Relaxed structures from a DFT study of N on O's site in ZrSiO4 (I41/amd)

They can include metastable forms and reference structures, such as a clean host or a free molecule. Learned potentials proposed many of the starting structures, and made any amorphous part.

A periodic cell (NO63Si16Zr16, charge +1, net moment 2 μB), relaxed in HSE06 with forces of up to 0.17 eV/Å left:
96
Lattice="6.6226 -6.6226 5.988 6.6226 6.6226 5.988 -6.6226 -6.6226 5.988" pbc="T T T"
O -1.211 -1.662 2.652
O 1.211 -1.661 2.653
Si 0 -1.647 3.741
Zr 3.333 1.657 3.752
O 3.322 -2.881 4.164
O 3.308 -0.444 4.161
O 0 -2.865 4.813
O 0 -0.421 4.803
Zr 0 -4.957 5.245
Si 3.312 -1.66 5.238
O -4.58 -5.01 5.682
O -2.122 -4.965 5.653
O 2.122 -4.966 5.653
O 4.581 -5.01 5.682
O 4.54 1.649 5.658
O 2.103 1.653 5.672
O 2.096 -1.656 6.316
O 4.535 -1.665 6.31
Si -3.335 -4.973 6.736
Si 3.335 -4.973 6.736
Zr 0 -1.65 6.734
Zr 6.623 -1.645 6.73
Si 3.323 1.652 6.739
Zr 6.623 4.814 6.702
O 0 -6.168 7.141
O 6.623 -3.799 7.108
O 0 -3.74 7.152
O 6.623 0.406 7.16
O 6.623 2.813 7.154
N 6.623 -6.322 7.425
O -3.339 -6.183 7.819
O 3.339 -6.183 7.819
O -3.32 -3.754 7.808
O 3.32 -3.754 7.808
O 3.326 0.437 7.817
O 3.332 2.868 7.814
Zr -3.306 -8.282 8.23
Zr 3.306 -8.282 8.231
Si 0 -4.958 8.223
Zr 3.307 -1.661 8.231
Si 6.623 1.608 8.245
Si 6.623 -4.809 8.343
O -1.217 -8.261 8.639
O 1.217 -8.261 8.639
O 5.412 -1.678 8.647
O 7.834 -1.678 8.647
O -1.214 -1.632 8.658
O 1.214 -1.632 8.658
O -1.212 -4.972 9.302
O 1.213 -4.972 9.302
O 5.409 1.64 9.316
O 7.837 1.64 9.316
O 5.392 -4.874 9.355
O 7.854 -4.875 9.355
Si 0 -8.256 9.706
Zr 3.291 -4.966 9.741
Si 0 -1.629 9.735
Si 6.623 -1.649 9.731
Zr 3.328 1.647 9.723
Zr 9.918 1.647 9.721
O 3.315 -7.066 10.149
O 3.298 -2.873 10.147
O 9.948 -2.873 10.147
O 3.311 -0.44 10.147
O 9.935 -0.44 10.147
O 3.301 -9.504 10.152
O 0 -9.481 10.773
O 0 -7.06 10.8
O 0 -2.879 10.786
O 6.623 -2.856 10.819
O 0 -0.421 10.838
O 6.623 -0.428 10.8
Zr 0.001 -11.53 11.102
Si 3.311 -8.283 11.226
Zr 0 -4.996 11.206
Si 3.306 -1.657 11.223
Si 9.94 -1.657 11.223
Zr 6.622 -4.952 11.269
O 2.083 -4.973 11.646
O 4.52 -4.969 11.66
O 2.088 -8.287 12.297
O 4.527 -8.279 12.303
O 2.084 -1.664 12.296
O 4.52 -1.652 12.302
O 8.726 -1.652 12.302
O 11.161 -1.664 12.297
Si 3.3 -4.971 12.727
Zr 6.623 -1.637 12.709
O 6.623 -6.176 13.136
O 6.623 -3.737 13.134
O 3.297 -6.186 13.805
O 3.291 -3.754 13.803
Zr 3.315 -8.283 14.218
Si 6.623 -4.955 14.194
O 5.409 -4.948 15.274
O 7.837 -4.948 15.274

A periodic cell (NO63Si16Zr16, net moment 1 μB), relaxed in HSE06 with forces of up to 0.32 eV/Å left:
96
Lattice="6.6226 -6.6226 5.988 6.6226 6.6226 5.988 -6.6226 -6.6226 5.988" pbc="T T T"
O -1.22 -1.679 2.663
O 1.221 -1.677 2.664
Si 0 -1.655 3.732
Zr 3.317 1.659 3.749
O 3.322 -2.876 4.166
O 3.31 -0.441 4.161
O 0.001 -2.868 4.818
O -0.002 -0.432 4.803
Zr -0.001 -4.965 5.241
Si 3.313 -1.656 5.238
O -4.54 -4.981 5.678
O -2.101 -4.967 5.66
O 2.102 -4.968 5.658
O 4.543 -4.979 5.678
O 2.096 1.654 5.668
O 4.529 1.653 5.66
O 2.095 -1.654 6.31
O 4.526 -1.651 6.317
Si -3.313 -4.968 6.741
Si 3.314 -4.968 6.739
Zr -0.001 -1.657 6.727
Zr 6.622 -1.647 6.733
Si 3.314 1.654 6.739
Zr 6.623 4.905 6.71
O 0.002 -6.183 7.155
N 6.622 -6.191 7.158
O 0.002 -3.754 7.151
O 6.625 -3.702 7.173
O 6.621 0.43 7.158
O 6.623 2.842 7.153
O -3.32 -6.182 7.818
O 3.32 -6.181 7.818
O -3.312 -3.75 7.814
O 3.307 -3.752 7.813
O 3.316 0.439 7.815
O 3.318 2.871 7.814
Zr -3.314 -8.282 8.234
Zr 3.315 -8.281 8.234
Si 0 -4.967 8.231
Zr 3.312 -1.656 8.232
Si 6.621 1.639 8.239
Si 6.624 -4.889 8.273
O -1.217 -1.671 8.639
O 1.217 -1.669 8.64
O -1.217 -8.278 8.65
O 1.217 -8.278 8.651
O 5.404 -1.646 8.662
O 7.842 -1.643 8.662
O -1.218 -4.97 9.304
O 1.217 -4.97 9.305
O 5.397 -4.917 9.329
O 7.848 -4.919 9.333
O 7.838 1.648 9.312
O 5.405 1.65 9.314
Si 0 -8.279 9.726
Zr 3.307 -4.964 9.739
Si 0 -1.667 9.714
Si 6.623 -1.648 9.734
Zr 3.309 1.653 9.73
Zr 9.934 1.653 9.729
O 3.314 -7.064 10.148
O 3.3 -9.499 10.154
O 3.305 -2.87 10.153
O 9.939 -2.87 10.154
O 3.307 -0.438 10.15
O 9.94 -0.437 10.151
O 0 -9.487 10.806
O 0 -7.059 10.798
O 0 -2.892 10.786
O 6.623 -2.862 10.815
O -0.001 -0.452 10.78
O 6.621 -0.434 10.813
Zr 0.003 -11.587 11.207
Si 3.31 -8.279 11.226
Zr -0.002 -4.98 11.22
Zr 6.622 -4.96 11.241
Si 3.31 -1.653 11.226
Si 9.935 -1.653 11.226
O 2.091 -4.972 11.648
O 4.526 -4.968 11.654
O 2.097 -8.271 12.305
O 4.527 -8.279 12.299
O 2.092 -1.653 12.3
O 4.524 -1.653 12.304
O 8.72 -1.652 12.304
O 11.153 -1.653 12.3
Si 3.308 -4.969 12.725
Zr 6.622 -1.654 12.724
O 6.622 -6.186 13.142
O 6.622 -3.752 13.146
O 3.307 -6.184 13.801
O 3.303 -3.752 13.8
Zr 3.312 -8.279 14.222
Si 6.623 -4.971 14.22
O 5.401 -4.969 15.288
O 7.845 -4.969 15.287

A periodic cell (NO63Si16Zr16, charge -1), relaxed in HSE06:
96
Lattice="6.6226 -6.6226 5.988 6.6226 6.6226 5.988 -6.6226 -6.6226 5.988" pbc="T T T"
O -1.231 -1.68 2.687
O 1.23 -1.674 2.686
Si 0 -1.66 3.737
Zr 3.301 1.658 3.744
O 3.308 -2.866 4.159
O 3.314 -0.435 4.163
O 0.002 -2.871 4.825
O -0.003 -0.441 4.813
Zr -0.001 -4.97 5.237
Si 3.313 -1.652 5.235
O -4.495 -4.934 5.639
O 4.494 -4.928 5.637
O -2.082 -4.971 5.669
O 2.08 -4.974 5.67
O 2.095 1.655 5.669
O 4.523 1.655 5.658
O 2.095 -1.653 6.307
O 4.523 -1.652 6.317
Si -3.305 -4.964 6.736
Si 3.305 -4.964 6.735
Zr 0 -1.658 6.725
Zr 6.623 -1.664 6.732
Si 3.313 1.655 6.739
Zr 6.623 5.058 6.722
N 6.618 -6.193 7.103
O -0.001 -6.19 7.165
O -0.001 -3.758 7.156
O 6.627 -3.698 7.205
O 6.622 0.433 7.164
O 6.624 2.863 7.153
O -3.312 -6.18 7.812
O 3.316 -6.18 7.811
O -3.311 -3.748 7.813
O 3.309 -3.749 7.813
O 3.318 0.436 7.809
O 3.309 2.871 7.813
Zr -3.323 -8.279 8.229
Zr 3.322 -8.279 8.229
Si 0 -4.972 8.237
Si 6.623 -4.979 8.228
Zr 3.315 -1.654 8.231
Si 6.622 1.66 8.23
O -1.22 -1.679 8.63
O 1.219 -1.681 8.629
O -1.217 -8.287 8.66
O 1.217 -8.287 8.66
O 5.402 -1.644 8.666
O 7.844 -1.64 8.666
O -1.221 -4.97 9.306
O 1.221 -4.97 9.305
O 5.41 -4.933 9.34
O 7.837 -4.941 9.339
O 5.406 1.656 9.312
O 7.839 1.655 9.312
Si 0 -8.29 9.742
Zr 3.321 -4.965 9.732
Si 0 -1.686 9.703
Si 6.623 -1.65 9.734
Zr 3.301 1.661 9.732
Zr 9.944 1.661 9.732
O 3.311 -9.489 10.149
O 3.317 -2.87 10.149
O 9.925 -2.87 10.148
O 3.31 -0.44 10.15
O 3.31 -7.057 10.15
O 9.938 -0.439 10.152
O 0.002 -0.453 10.738
O 0 -9.495 10.825
O 0 -7.058 10.802
O 0 -2.896 10.773
O 6.625 -2.86 10.818
O 6.621 -0.436 10.812
Si 3.31 -8.275 11.223
Zr 0 -4.954 11.24
Zr 6.623 -4.962 11.225
Si 3.318 -1.656 11.227
Si 9.927 -1.656 11.227
Zr 0 -11.646 11.298
O 2.1 -4.97 11.646
O 4.527 -4.968 11.657
O 2.1 -8.271 12.306
O 4.527 -8.277 12.295
O 2.113 -1.668 12.304
O 4.536 -1.653 12.301
O 8.709 -1.65 12.301
O 11.133 -1.672 12.303
Si 3.309 -4.968 12.727
Zr 6.623 -1.661 12.736
O 6.623 -6.191 13.144
O 6.622 -3.758 13.15
O 3.305 -6.186 13.799
O 3.312 -3.752 13.801
Zr 3.308 -8.276 14.219
Si 6.623 -4.978 14.231
O 5.393 -4.981 15.283
O 7.853 -4.981 15.282

A periodic cell (NO63Si16Zr16, charge +1), relaxed in HSE06 with forces of up to 0.20 eV/Å left:
96
Lattice="6.6226 -6.6226 5.988 6.6226 6.6226 5.988 -6.6226 -6.6226 5.988" pbc="T T T"
O 1.173 -1.546 2.617
O -1.248 -1.696 2.68
Si -0.016 -1.633 3.73
Zr 3.284 1.64 3.723
O 3.35 -2.907 4.146
O 3.295 -0.464 4.15
O 0.059 -2.867 4.792
O -0.044 -0.428 4.824
Zr 0.011 -4.952 5.244
Si 3.318 -1.684 5.226
O 2.443 -5 5.604
O 2.063 1.641 5.639
O 4.497 1.648 5.629
O -4.48 -5.012 5.662
O -2.048 -4.959 5.658
O 4.988 -5.439 6.258
O 2.104 -1.677 6.305
O 4.535 -1.677 6.304
Si -3.258 -4.975 6.736
Zr 0.008 -1.644 6.727
Zr 6.632 -1.602 6.736
Si 3.286 1.636 6.712
Zr 6.578 4.965 6.696
Si 3.426 -5.079 6.869
N 6.116 -6.048 7.046
O 0.063 -6.159 7.139
O 0.055 -3.757 7.119
O 6.606 0.47 7.149
O 6.601 2.89 7.15
O 6.702 -3.652 7.165
O -3.277 -6.189 7.806
O -3.313 -3.765 7.81
O 3.392 -3.786 7.817
O 3.313 0.422 7.791
O 3.295 2.844 7.798
O 3.2 -6.234 7.942
Zr -3.319 -8.263 8.217
Si 0.008 -4.95 8.227
Si 6.523 -4.833 8.25
Zr 3.323 -1.67 8.223
Si 6.601 1.679 8.224
Zr 3.297 -8.327 8.256
O 1.204 -8.295 8.649
O -1.226 -8.246 8.638
O -1.206 -1.665 8.64
O 1.226 -1.662 8.631
O 5.414 -1.637 8.659
O 7.853 -1.594 8.664
O 7.791 -5.046 9.234
O -1.232 -4.956 9.276
O 1.197 -4.92 9.325
O 5.407 1.67 9.315
O 7.823 1.667 9.309
O 5.365 -4.809 9.378
Zr 9.88 1.635 9.597
Si -0.014 -8.257 9.719
Si 0.014 -1.645 9.712
Si 6.634 -1.626 9.733
Zr 3.341 1.636 9.696
Zr 3.275 -4.976 9.788
O 9.899 -2.878 10.136
O 3.319 -0.434 10.135
O 9.99 -0.436 10.135
O 3.286 -9.527 10.158
O 3.321 -7.082 10.191
O 3.275 -2.865 10.151
O -0.018 -9.475 10.796
O -0.001 -7.04 10.793
O -0.018 -2.855 10.8
O 6.654 -2.849 10.808
O 0.046 -0.423 10.777
O 6.632 -0.408 10.812
Zr 0.154 -11.537 11.18
Si 3.314 -8.309 11.239
Zr 6.591 -4.953 11.233
Zr -0.037 -4.947 11.209
Si 9.921 -1.659 11.214
Si 3.296 -1.645 11.219
O 2.06 -4.969 11.644
O 4.502 -4.97 11.659
O 2.099 -8.291 12.312
O 4.535 -8.333 12.309
O 4.517 -1.656 12.293
O 11.125 -1.683 12.302
O 2.08 -1.617 12.298
O 8.709 -1.642 12.295
Si 3.277 -4.971 12.703
Zr 6.623 -1.648 12.719
O 6.576 -6.176 13.165
O 6.572 -3.746 13.153
O 3.291 -6.187 13.777
O 3.265 -3.751 13.774
Zr 3.317 -8.305 14.217
Si 6.584 -4.957 14.234
O 7.843 -4.954 15.268
O 5.387 -4.944 15.367

A periodic cell (NO63Si16Zr16, charge +5), relaxed in DD-RSH-CAM with forces of up to 0.26 eV/Å left:
96
Lattice="6.6226 -6.6226 5.988 6.6226 6.6226 5.988 -6.6226 -6.6226 5.988" pbc="T T T"
O 1.156 -1.595 2.612
O -1.235 -1.685 2.664
Si -0.01 -1.634 3.743
Zr 3.393 1.565 3.869
O 3.248 -2.876 4.139
O 3.282 -0.469 4.187
O 0.024 -2.838 4.823
O -0.022 -0.389 4.778
Zr 0.011 -4.95 5.24
Si 3.264 -1.692 5.237
O -4.558 -5.149 5.644
O 4.609 -4.807 5.636
O 2.141 -5 5.68
O -2.121 -4.912 5.702
O 2.155 1.613 5.717
O 4.557 1.596 5.701
O 2.086 -1.677 6.343
O 4.491 -1.721 6.286
Si 3.375 -4.795 6.641
Zr 6.533 -1.595 6.596
Si -3.356 -5.066 6.7
Zr 0.019 -1.658 6.738
Si 3.357 1.591 6.786
Zr 6.613 4.763 6.751
O -0.013 -6.155 7.118
O 6.844 -3.771 7.058
O 0.006 -3.736 7.158
O 6.663 0.387 7.188
O 6.612 2.785 7.161
O 3.788 -6.164 7.68
O -3.742 -3.756 7.714
O -3.29 -6.145 7.874
O 3.279 -3.8 7.877
O 3.355 0.401 7.853
O 3.353 2.797 7.857
N 5.127 -5.993 7.973
Zr 3.275 -8.462 8.232
Zr -3.32 -8.281 8.221
Si -0.034 -4.959 8.204
Si 7.912 -3.695 8.226
Zr 3.282 -1.646 8.263
Si 6.642 1.589 8.268
O -1.22 -8.251 8.612
O 1.207 -8.222 8.606
O 5.42 -1.679 8.595
O 7.814 -2.102 8.719
O -1.17 -1.608 8.682
O 1.22 -1.6 8.714
O 5.242 -5.376 8.948
O 1.177 -5.024 9.296
O -1.233 -4.917 9.29
O 5.441 1.627 9.348
O 7.86 1.634 9.32
O 7.888 -4.759 9.396
Si -0.01 -8.228 9.663
Zr 9.949 1.684 9.692
Si 6.511 -1.728 9.762
Si 0.024 -1.6 9.801
Zr 3.349 1.613 9.757
Zr 3.118 -4.904 9.857
O 3.285 -7.056 10.095
O 9.999 -2.886 10.098
O 9.954 -0.455 10.14
O 3.252 -9.495 10.179
O 3.301 -2.869 10.182
O 3.344 -0.46 10.16
O 0.01 -9.436 10.735
O -0.05 -7.036 10.766
O 0.026 -2.877 10.813
O 6.45 -2.94 10.806
O 6.675 -0.492 10.76
O -0.028 -0.428 10.952
Zr 0.049 -11.489 11.074
Si 3.275 -8.243 11.223
Zr -0.015 -4.975 11.229
Si 9.959 -1.696 11.208
Zr 6.728 -4.973 11.331
Si 3.3 -1.647 11.251
O 4.526 -4.969 11.566
O 2.094 -4.942 11.683
O 4.503 -8.273 12.313
O 2.081 -8.186 12.329
O 2.087 -1.656 12.32
O 8.749 -1.692 12.295
O 11.154 -1.745 12.309
O 4.507 -1.622 12.316
Si 3.367 -4.936 12.707
Zr 6.603 -1.64 12.711
O 6.65 -6.171 13.135
O 6.671 -3.758 13.133
O 3.359 -6.14 13.794
O 3.354 -3.747 13.787
Zr 3.469 -8.136 14.221
Si 6.652 -4.962 14.202
O 5.444 -4.965 15.27
O 7.855 -4.954 15.283

A periodic cell (NO63Si16Zr16, charge +4, net moment 1 μB), relaxed in DD-RSH-CAM with forces of up to 0.33 eV/Å left:
96
Lattice="6.6226 -6.6226 5.988 6.6226 6.6226 5.988 -6.6226 -6.6226 5.988" pbc="T T T"
O 1.179 -1.634 2.612
O -1.203 -1.591 2.655
Si 0.014 -1.635 3.743
Zr 3.39 1.553 3.885
O 3.292 -2.885 4.135
O 3.271 -0.48 4.188
O 0.006 -2.844 4.809
O 0.033 -0.402 4.795
Zr 0.022 -4.947 5.229
Si 3.271 -1.706 5.237
O -4.584 -5.145 5.647
O 2.131 -4.945 5.634
O 4.586 -4.986 5.712
O -2.13 -4.924 5.691
O 2.147 1.627 5.726
O 4.553 1.604 5.703
O 2.09 -1.693 6.339
O 4.498 -1.699 6.284
Zr 6.529 -1.585 6.594
Si -3.365 -5.079 6.687
Si 3.32 -4.983 6.731
Zr 0.028 -1.657 6.734
Zr 6.61 4.77 6.744
Si 3.353 1.63 6.8
O -0.02 -6.151 7.113
O 6.848 -3.755 7.074
O -0.016 -3.733 7.15
O 6.663 0.399 7.175
O 6.601 2.799 7.157
O -3.722 -3.754 7.7
O 3.234 -6.196 7.805
O 3.337 -3.8 7.846
O -3.314 -6.158 7.862
O 3.345 0.421 7.854
O 3.359 2.845 7.852
Zr -3.317 -8.302 8.198
Zr 3.268 -8.302 8.226
N 5.827 -5.921 8.16
Si -0.055 -4.954 8.196
Si 7.945 -3.671 8.223
Zr 3.291 -1.673 8.258
Si 6.632 1.599 8.257
O -1.231 -8.245 8.607
O 1.185 -8.245 8.608
O 5.441 -1.666 8.586
O 7.834 -2.085 8.73
O -1.166 -1.59 8.684
O 1.217 -1.612 8.701
O 5.436 -5.333 9.047
O 1.13 -4.973 9.309
O -1.258 -4.926 9.276
O 5.437 1.627 9.339
O 7.854 1.637 9.3
O 7.914 -4.734 9.398
Si -0.026 -8.236 9.663
Zr 3.111 -4.985 9.712
Zr 3.335 1.637 9.737
Zr 9.926 1.676 9.725
Si 6.521 -1.719 9.76
Si 0.029 -1.598 9.795
O 3.295 -7.069 10.143
O 3.304 -2.89 10.144
O 10.022 -2.885 10.099
O 3.338 -0.471 10.146
O 9.925 -0.462 10.128
O 3.26 -9.493 10.179
O -0.029 -9.44 10.743
O -0.049 -7.038 10.759
O -0.002 -2.866 10.814
O 6.452 -2.934 10.8
O 6.677 -0.483 10.756
O -0.01 -0.429 10.945
Zr 0 -11.5 11.094
Si 3.28 -8.269 11.24
Zr 0.002 -4.963 11.22
Si 3.298 -1.675 11.221
Si 9.947 -1.696 11.207
Zr 6.704 -4.967 11.337
O 4.532 -4.982 11.539
O 2.091 -4.965 11.64
O 4.511 -8.282 12.322
O 2.079 -8.208 12.338
O 2.081 -1.67 12.297
O 8.715 -1.732 12.259
O 11.142 -1.672 12.311
O 4.503 -1.639 12.297
Si 3.357 -4.943 12.665
Zr 6.607 -1.634 12.703
O 6.628 -6.168 13.148
O 6.635 -3.757 13.137
O 3.356 -6.141 13.775
O 3.342 -3.754 13.758
Zr 3.475 -8.123 14.219
Si 6.628 -4.957 14.213
O 5.419 -4.958 15.286
O 7.829 -4.948 15.29

A periodic cell (NO63Si16Zr16, charge +2, net moment 1 μB), relaxed in DD-RSH-CAM with forces of up to 0.20 eV/Å left:
96
Lattice="6.6226 -6.6226 5.988 6.6226 6.6226 5.988 -6.6226 -6.6226 5.988" pbc="T T T"
O 1.169 -1.586 2.62
O -1.23 -1.654 2.662
Si -0.013 -1.634 3.733
Zr 3.293 1.644 3.727
O 3.349 -2.896 4.136
O 3.292 -0.469 4.146
O 0.022 -2.862 4.792
O -0.031 -0.432 4.82
Zr -0.029 -4.948 5.248
Si 3.316 -1.687 5.221
O 2.504 -4.997 5.594
O 2.077 1.647 5.641
O 4.498 1.646 5.624
O -4.496 -5.009 5.651
O -2.078 -4.962 5.651
O 5.019 -5.491 6.334
O 2.113 -1.683 6.307
O 4.533 -1.691 6.294
Si -3.28 -4.972 6.735
Zr 0.005 -1.641 6.731
Zr 6.634 -1.605 6.74
Si 3.294 1.638 6.706
Zr 6.592 4.88 6.704
Si 3.409 -5.066 6.885
O 0.049 -6.14 7.125
O 0.039 -3.756 7.121
O 6.712 -3.738 7.114
O 6.597 2.857 7.149
N 5.953 -6.08 7.174
O 6.607 0.454 7.151
O -3.312 -6.178 7.801
O -3.317 -3.771 7.805
O 3.396 -3.791 7.831
O 3.319 0.434 7.789
O 3.313 2.837 7.795
O 3.22 -6.225 7.946
Zr -3.319 -8.264 8.214
Si 0.001 -4.946 8.22
Zr 3.317 -1.666 8.224
Si 6.601 1.652 8.223
Zr 3.285 -8.328 8.255
Si 6.524 -4.771 8.313
O 1.194 -8.277 8.636
O -1.218 -8.233 8.626
O 5.425 -1.665 8.646
O 1.216 -1.634 8.642
O -1.194 -1.635 8.654
O 7.836 -1.626 8.652
O -1.227 -4.961 9.275
O 7.78 -5.008 9.26
O 1.182 -4.928 9.32
O 5.408 1.66 9.307
O 7.803 1.662 9.315
O 5.361 -4.787 9.397
Zr 9.853 1.638 9.585
Si -0.016 -8.235 9.699
Si 0.015 -1.614 9.729
Si 6.63 -1.628 9.73
Zr 3.359 1.633 9.675
Zr 3.257 -4.97 9.803
O 9.913 -2.87 10.132
O 3.317 -0.434 10.134
O 9.977 -0.446 10.126
O 3.296 -9.521 10.152
O 3.312 -7.091 10.192
O 3.268 -2.852 10.151
O -0.007 -9.466 10.759
O -0.004 -7.05 10.796
O -0.015 -2.838 10.801
O 6.647 -2.836 10.809
O 0.054 -0.403 10.819
O 6.623 -0.409 10.798
Zr 0.19 -11.48 11.069
Si 3.312 -8.309 11.239
Zr -0.041 -4.96 11.192
Si 9.924 -1.657 11.21
Si 3.293 -1.641 11.219
Zr 6.597 -4.948 11.255
O 2.058 -4.967 11.641
O 4.485 -4.975 11.661
O 2.096 -8.31 12.305
O 4.521 -8.324 12.316
O 11.128 -1.679 12.294
O 2.082 -1.622 12.297
O 4.504 -1.643 12.293
O 8.72 -1.642 12.292
Si 3.268 -4.972 12.702
Zr 6.619 -1.636 12.7
O 6.563 -3.746 13.14
O 6.578 -6.158 13.153
O 3.269 -6.18 13.775
O 3.256 -3.763 13.772
Zr 3.32 -8.305 14.221
Si 6.569 -4.947 14.209
O 7.832 -4.925 15.239
O 5.402 -4.943 15.359

A periodic cell (NO63Si16Zr16, charge +1, net moment 2 μB), relaxed in DD-RSH-CAM with forces of up to 0.14 eV/Å left:
96
Lattice="6.6226 -6.6226 5.988 6.6226 6.6226 5.988 -6.6226 -6.6226 5.988" pbc="T T T"
O -1.206 -1.677 2.656
O 1.206 -1.676 2.656
Si 0 -1.655 3.739
Zr 3.331 1.659 3.752
O 3.323 -2.873 4.164
O 3.307 -0.45 4.16
O 0 -2.861 4.817
O 0 -0.432 4.798
Zr 0 -4.959 5.249
Si 3.313 -1.66 5.237
O -4.573 -5.004 5.679
O -2.131 -4.967 5.653
O 2.131 -4.967 5.654
O 4.573 -5.004 5.679
O 4.532 1.649 5.659
O 2.112 1.652 5.674
O 2.105 -1.655 6.315
O 4.528 -1.661 6.308
Si -3.337 -4.972 6.735
Si 3.337 -4.972 6.735
Zr 0.001 -1.653 6.732
Zr 6.622 -1.642 6.734
Si 3.324 1.651 6.74
Zr 6.622 4.801 6.699
O 0 -6.16 7.142
O 6.623 -3.801 7.111
O 0 -3.749 7.153
O 6.623 0.412 7.163
O 6.623 2.801 7.153
N 6.623 -6.322 7.438
O -3.347 -6.175 7.818
O 3.347 -6.176 7.818
O -3.321 -3.76 7.807
O 3.321 -3.76 7.807
O 3.327 0.445 7.818
O 3.332 2.859 7.816
Zr -3.306 -8.282 8.231
Zr 3.307 -8.283 8.23
Si 0 -4.958 8.224
Zr 3.309 -1.662 8.231
Si 6.623 1.607 8.247
Si 6.623 -4.799 8.345
O -1.208 -8.26 8.637
O 1.208 -8.26 8.638
O 5.419 -1.675 8.649
O 7.826 -1.675 8.649
O -1.206 -1.633 8.655
O 1.207 -1.633 8.655
O -1.205 -4.973 9.302
O 1.206 -4.973 9.302
O 5.416 1.64 9.316
O 7.829 1.64 9.316
O 5.401 -4.864 9.356
O 7.845 -4.864 9.356
Si 0 -8.254 9.704
Zr 3.292 -4.963 9.739
Si 0 -1.628 9.732
Si 6.623 -1.647 9.732
Zr 3.33 1.647 9.724
Zr 9.916 1.648 9.725
O 3.316 -7.073 10.148
O 3.297 -2.865 10.148
O 9.949 -2.865 10.148
O 3.308 -0.448 10.149
O 9.937 -0.448 10.149
O 3.3 -9.495 10.152
O 0 -9.472 10.771
O 0 -7.066 10.799
O 0 -2.871 10.784
O 6.623 -2.845 10.819
O 0 -0.429 10.833
O 6.623 -0.433 10.8
Zr 0 -11.522 11.095
Si 3.31 -8.282 11.225
Zr 0 -4.995 11.204
Si 3.306 -1.657 11.224
Si 9.94 -1.657 11.224
Zr 6.623 -4.95 11.265
O 2.091 -4.974 11.646
O 4.511 -4.97 11.662
O 2.095 -8.283 12.297
O 4.518 -8.278 12.304
O 2.091 -1.669 12.297
O 4.511 -1.651 12.303
O 8.735 -1.651 12.302
O 11.154 -1.669 12.296
Si 3.299 -4.972 12.728
Zr 6.623 -1.636 12.706
O 6.623 -6.166 13.133
O 6.623 -3.748 13.131
O 3.296 -6.178 13.806
O 3.291 -3.764 13.804
Zr 3.314 -8.285 14.221
Si 6.623 -4.955 14.193
O 5.417 -4.947 15.272
O 7.829 -4.947 15.272

A periodic cell (NO63Si16Zr16, net moment 1 μB), relaxed in DD-RSH-CAM with forces of up to 0.14 eV/Å left:
96
Lattice="6.6226 -6.6226 5.988 6.6226 6.6226 5.988 -6.6226 -6.6226 5.988" pbc="T T T"
O -1.215 -1.686 2.665
O 1.215 -1.684 2.666
Si 0 -1.656 3.732
Zr 3.314 1.659 3.748
O 3.322 -2.868 4.166
O 3.31 -0.448 4.161
O 0 -2.86 4.818
O -0.001 -0.44 4.802
Zr 0 -4.963 5.243
Si 3.313 -1.656 5.238
O -4.532 -4.977 5.673
O -2.11 -4.967 5.661
O 2.111 -4.968 5.66
O 4.533 -4.976 5.675
O 2.105 1.654 5.669
O 4.522 1.653 5.66
O 2.102 -1.655 6.309
O 4.519 -1.65 6.316
Si -3.316 -4.967 6.74
Si 3.316 -4.968 6.74
Zr 0 -1.658 6.725
Zr 6.623 -1.645 6.734
Si 3.315 1.654 6.739
Zr 6.623 4.909 6.711
O 0 -6.176 7.156
N 6.622 -6.189 7.159
O 0.001 -3.763 7.151
O 6.624 -3.699 7.18
O 6.622 0.436 7.16
O 6.623 2.837 7.153
O -3.324 -6.174 7.817
O 3.324 -6.175 7.817
O -3.312 -3.757 7.812
O 3.31 -3.757 7.812
O 3.316 0.447 7.815
O 3.318 2.863 7.814
Zr -3.316 -8.28 8.234
Zr 3.316 -8.28 8.234
Si 0 -4.968 8.231
Zr 3.312 -1.656 8.23
Si 6.622 1.639 8.238
Si 6.623 -4.88 8.276
O -1.21 -1.672 8.637
O 1.21 -1.671 8.637
O -1.209 -8.279 8.651
O 1.209 -8.279 8.651
O 5.411 -1.645 8.665
O 7.834 -1.643 8.665
O -1.21 -4.971 9.304
O 1.209 -4.971 9.306
O 5.407 -4.909 9.334
O 7.838 -4.91 9.335
O 7.83 1.649 9.312
O 5.414 1.651 9.313
Si 0 -8.279 9.726
Zr 3.308 -4.964 9.734
Si 0 -1.671 9.711
Si 6.623 -1.645 9.736
Zr 3.311 1.653 9.73
Zr 9.934 1.653 9.73
O 3.314 -7.071 10.149
O 3.3 -9.491 10.154
O 3.306 -2.863 10.152
O 9.939 -2.863 10.152
O 3.307 -0.446 10.15
O 9.939 -0.446 10.15
O 0 -9.482 10.805
O -0.001 -7.066 10.797
O 0 -2.886 10.786
O 6.623 -2.852 10.817
O -0.001 -0.464 10.774
O 6.622 -0.439 10.813
Zr 0 -11.592 11.215
Si 3.31 -8.279 11.226
Zr 0 -4.984 11.22
Zr 6.623 -4.961 11.243
Si 3.31 -1.653 11.226
Si 9.935 -1.654 11.226
O 2.101 -4.971 11.648
O 4.517 -4.968 11.656
O 2.103 -8.272 12.304
O 4.52 -8.279 12.298
O 2.099 -1.658 12.299
O 4.516 -1.653 12.304
O 8.729 -1.653 12.303
O 11.146 -1.659 12.299
Si 3.308 -4.969 12.727
Zr 6.623 -1.652 12.724
O 6.622 -6.178 13.142
O 6.623 -3.76 13.145
O 3.308 -6.176 13.803
O 3.304 -3.76 13.801
Zr 3.311 -8.279 14.219
Si 6.623 -4.971 14.218
O 5.411 -4.969 15.289
O 7.834 -4.969 15.289
